Computed values

Pb2Pd3S2 (Imma, No. 74) by DFT (r2SCAN) → volume 21.1 Å³ per atom
Fe2Mn4Zn (I4/mmm, No. 139) by DFT (r2SCAN) → formation energy 0.05 eV per atom
HfPdZr (Fmmm, No. 69) by DFT (PBE) → shear modulus 18 GPa, Young's modulus 51 GPa
LuS2Tl (P63/mmc, No. 194) by hybrid DFT (HSE06) → calculated least direct gap 3.05 eV, density 7.27 g/cm³
CsGaSnTe4 (C2, No. 5) by r²SCAN+rVV10 → volume 40.7 Å³ per atom
high-temperature O5V3 (C2/c, No. 15) by r²SCAN+U → volume 10.2 Å³ per atom [experiment: volume = 10.17 Å³/atom (diffraction)]
ClPd2S3 (C2/m, No. 12) by rev-vdW-DF2 → volume 19.7 Å³ per atom
Rb2Te2 (Pbam) by r²SCAN+rVV10 → density 4.58 g/cm³, energy above competing phases -26 meV/atom, cohesive energy 2.70 eV/atom